Formula & Space group & Case & Theory & Remark & Result & experiment \\
\hline
GaAlNAs & P3m1, No. 156 & (112̄0) facet, 3.6 Å film & PBEsol & - & γ_surf 0.2 J/m² & - \\
In₃GaP₄ (indium gallium phosphide) & R3m, No. 160 & (112̄0) facet, 4.1 Å film & PBE+D3 & - & calculated band gap 1.9 eV & In0.75Ga0.25P (P63mc): band gap 1.6 eV (nanostructure, 10 K, photoluminescence assigned to band-to-band emission) \\
MnNiTi2O6 & R3 & Cr substituting for Ni, 1 in 4 & PBE & - & length of lattice vector a 5.099 angstrom; unit cell dimension c 14.10 angstrom; average nearest-neighbor distance at the 6-coordinate dopant site 2.024 angstrom; volume change per atom 0.222 % & - \\
Li₂Ge₂TaNbO₁₀ & P2₁/m, No. 11 & - & PBE0 & doubtful: it includes the strain energy of another functional's geometry & ΔH_mix relative to LiGeNbO₅ (Pnma) and LiGeTaO₅ (Pnma) 1.301 meV per atom & - \\
Fe₃Co₃NiPd₂ intermetallic & P31m, No. 157 & (101̄0) facet, 7.7 Å film & PBEsol & - & average nearest-neighbour interatomic distance 2.398 angstrom; slab thickness between the outermost nuclei 6.642 angstrom; minimum interatomic distance 2.288 angstrom & - \\
Ga₃AlSbPAs₂ & Pm, No. 6 & - & PBEsol & - & formation energy from the elements -0.3 eV per atom & - \\
TiIrO₄ (titanium iridium oxide) & Cmmm, No. 65 & (010) facet, 13.0 Å film & PBE & - & work function 6.0 eV & - \\
rhombohedral Bi & R-3m & (11-20) surface, 11.5 Å film & r2SCAN & doubtful: it includes the strain energy of another functional's geometry & γ_surf 0.4 J/m² & Bi (phase not stated): mean surface energy 0.521 J/m² (512 K, in vacuum or argon) \\
InGa2Al3P6 & Cm & - & r2SCAN & - & conduction-band effective mass 0.28 m_e & - \\
Ti5Nb & P6/mmm & neutral Ti-on-Nb antisite, 36-atom cell & r2SCAN & - & average DOS within approximately ±0.4 eV of the Fermi level 1.144 states/eV per atom & - \\
wolframite-type manganese(II) molybdate & - & (001) facet, 7.5 Å film & PBE & not the ground state & electron affinity χ 5.0 eV & - \\
PtAuZn₂Ge₂ (platinum gold zinc germanide) & R3m, No. 160 & Ga-on-Ge substitution (GaGe) (next to 1 Au, 3 Pt and 6 Zn), 1 in 8 & PBEsol & - & ΔE_sub -0.2 eV & - \\
WGe2 & I4/mmm & (110) surface, 9.4 Å film & PBE & - & work function 4.4 eV & - \\
CsO₃Cl & Pmn2₁, No. 31 & (100) facet, 16.4 Å film & MACE-MPA-0 (machine-learned potential) & - & γ_surf 0.2 J/m² & - \\
LiPd2Cu & Fm-3m & (110) surface, 8.5 Å film & r2SCAN & doubtful: it includes the strain energy of another functional's geometry & γ_surf 1.3 J/m² & - \\
HfSn2N4 & P21/m & - & SCAN & doubtful & m_h* (harmonic average over directions) 1.625 m_e & - \\
K2PtC2 & P-3m1 & neutral Pt vacancy, 30-atom cell & PBE0@PBE & - & calculated width of the largest electronic gap close to E_F 2.699 eV; calculated HOMO-LUMO gap 2.699 eV & - \\
HfZrTiN₃ (hafnium zirconium titanium nitride) & P3m1, No. 156 & neutral Hf-site vacancy (VHf), 24-atom cell, from the pure elements & optB88-vdW & doubtful: it includes the strain energy of another functional's geometry & formation energy 2.7 eV & - \\
eta-AuSn₄ & Ccce, No. 68 & (001) facet, 13.1 Å film & PBE & - & γ_surf 0.4 J/m² & - \\
15R-carborundum & R3m, No. 160 & neutral Si on the C site (SiC) (site 3 of 5), 40-atom cell, Si-rich & MACE-MPA-0 (machine-learned potential) & - & formation energy 3.8 eV & - \\
CuPt-ordered InGaSb2 & R3m & (11-20) surface, 8.9 Å film & PBEsol & - & γ_surf 0.5 J/m² & - \\
WMoTe₄ (tungsten molybdenum telluride) & Cm, No. 8 & isolated sheet, 3 layers & rVV10 & doubtful & electron affinity χ 3.9 eV & - \\
GeSi₄ & Imma, No. 74 & neutral Si on the Ge site (SiGe), 30-atom cell & PBE & - & calculated width of the largest electronic gap close to E_F 0.518 eV; calculated HOMO-LUMO gap 0.518 eV & Si0.8Ge0.2 (alloy, amorphous): optical gap 1.62 eV (film, hydrogenated (a-Si1-xGex:H), glow discharge) \\
HfPtSe₄ (hafnium platinum selenide) & P3̄m1, No. 164 & Br-on-Se substitution (BrSe) (next to 3 Pt), 1 in 16 & rev-vdW-DF2 & doubtful & average DOS within approximately ±0.4 eV of the Fermi level 0.227 states/eV per atom & - \\